{"compound": "WSe3", "space_group": "P6/mmm", "method": "r2SCAN", "density of states within about 0.4 eV of the Fermi energy [states/eV per atom]": 0.656, "Hill-averaged shear modulus GH [GPa]": 32.90, "Hill Young's modulus EH [GPa]": 84.16, "single-crystal elastic constant C11 [GPa]": 129.0, "single-crystal elastic constant C12 [GPa]": 34.14, "single-crystal elastic constant C13 [GPa]": 21.59}
{"compound": "CdZnAsI", "space_group": "No. 160", "system": "-2% biaxial strain in the (0001) plane", "method": "PBEsol", "relative change in the (0001) interplanar spacing [%]": 1.443}
{"compound": "Sn2SeTe", "system": "atomically thin sheet, +2% biaxial strain in its plane", "method": "r2SCAN", "calculated energy gap [eV]": 1.07}
{"compound": "copper indium gallium oxide Cu2InGaO4", "space_group": "No. 164", "method": "LDA", "electron effective mass m* [mₑ]": 0.46}
{"compound": "marcasite-type ruthenium diphosphide", "system": "+1.5% biaxial strain in the (100) plane", "method": "CHGNet 0.3.0 (machine-learned potential)", "remark": "doubtful: it relaxed to a cell whose proportions differ from the given one's by over 8%", "V/N [Å³ per atom]": 15.1, "measured": "unstrained RuP2 (Pnnm): volume 14.42 Å³/atom (diffraction)"}
{"compound": "CHfSiO6", "space_group": "No. 1", "system": "+3% biaxial strain in the (100) plane, other dimensions held", "method": "HSE06@PBE", "calculated direct band gap [eV]": 6.593}
{"compound": "V-W compound VW", "space_group": "No. 221", "method": "PBE", "remark": "doubtful: it includes the strain energy of another functional's geometry", "energy per atom referenced to the Cmmm atomic arrangement [meV atom⁻¹]": -8.837}
{"compound": "lithium cadmium zinc fluoride Li2CdZnF6", "space_group": "No. 146", "system": "-1.5% biaxial strain in the (11-20) plane", "method": "PBEsol", "remark": "doubtful", "hole effective mass mh* harmonically averaged over directions [mₑ]": 4.095}
{"compound": "Al6PAs5", "space_group": "No. 6", "method": "PBE", "calculated direct band gap [eV]": 1.512}
{"compound": "titanium molybdenum nitride Ti4MoN5", "space_group": "No. 166", "system": "-3% uniaxial strain along [0001]", "method": "PBEsol", "mean transverse strain ε_trans [%]": 0.993}
{"compound": "tungsten arsenide WAs", "space_group": "No. 109", "method": "LDA", "density of states within about 0.2 eV of the Fermi energy [states/eV per atom]": 0.620, "Fermi-surface average of vF [10⁵ m/s]": 4.136}
{"compound": "hcp Ag", "space_group": "P63/mmc", "system": "-2% biaxial strain in the (0001) plane", "method": "revPBE+D3(BJ)", "remark": "without LO-TO splitting", "highest-frequency Γ mode without LO–TO splitting [cm^-1]": 198}
{"compound": "molybdenum chromium carbide MoCrC2", "space_group": "No. 194", "system": "+1% biaxial strain in the (0001) plane, other dimensions held", "method": "PBEsol", "mean nearest-neighbor separation [Å]": 2.088, "minimum distance from C to its nearest neighbors [Å]": 2.052, "largest C–ligand distance in the first coordination shell [Å]": 2.196}
{"compound": "Cs3Cl2Br", "space_group": "No. 71", "system": "-2.4% uniaxial strain along [100]", "method": "PBE", "total energy per atom referenced to zero strain [meV atom⁻¹]": 1.174, "uniaxial stress (+ tensile, − compressive) [GPa]": -0.287}
{"compound": "RbScV2O7", "space_group": "P2/c", "method": "r2SCAN", "net spin moment [μB per atom]": 0.00}
{"compound": "Hf2Zr2NbC3N2", "space_group": "No. 44", "method": "TPSS", "density of states within about 0.2 eV of the Fermi energy [states/eV per atom]": 0.276}
{"compound": "niobium vanadium silicide NbV4Si3", "space_group": "No. 140", "system": "+3.6% biaxial strain in the (001) plane, other dimensions held", "method": "r2SCAN", "mean nearest-neighbor separation [Å]": 2.525, "minimum distance from V to its nearest neighbors [Å]": 2.563, "largest V–ligand distance in the first coordination shell [Å]": 3.206}
{"compound": "niobium iron antimonide (NbFeSb)", "space_group": "No. 216", "method": "GW (G0W0 from PBE)", "calculated energy gap [eV]": 0.32, "measured": "band gap 0.41 eV (room-temperature FTIR reflectance)"}
{"compound": "titanium tantalum niobium nitride TiTaNbN3", "space_group": "No. 25", "method": "PW91", "density of states within about 0.4 eV of the Fermi energy [states/eV per atom]": 0.432}
{"compound": "fluorite-type nickel disilicide", "system": "-3% uniaxial strain along [001]", "method": "PBEsol", "crystal density [g/cc]": 4.893, "mean nearest-neighbor separation [Å]": 2.332, "minimum distance from Si to its nearest neighbors [Å]": 2.332, "largest Si–ligand distance in the first coordination shell [Å]": 2.332, "mean transverse strain ε_trans [%]": 1.310, "measured": "unstrained NiSi2 (Fm-3m): density 4.83 g/cm³"}
{"compound": "magnesium aluminum tin oxide MgAl2SnO6", "space_group": "No. 155", "system": "at 12 GPa", "method": "SCAN", "V/N [Å³ per atom]": 8.9}
{"compound": "Gd-Cu-Al compound GdCuAl3", "space_group": "No. 107", "method": "PW91", "density of states within about 0.2 eV of the Fermi energy [states/eV per atom]": 0.283, "spin polarisation in the vicinity of the Fermi level [%]": -16.55, "largest local magnetic moment (spin contribution) [μ_B]": 6.981}
{"compound": "Al5N2PAs2", "space_group": "No. 160", "system": "-2.4% uniaxial strain along [0001]", "method": "PBE", "mean transverse strain ε_trans [%]": 0.700}
{"compound": "RbFeZr2O6", "space_group": "Amm2", "system": "on the lattice of KFeZr2O6", "method": "PBEsol", "net spin moment [μB per atom]": 0.50}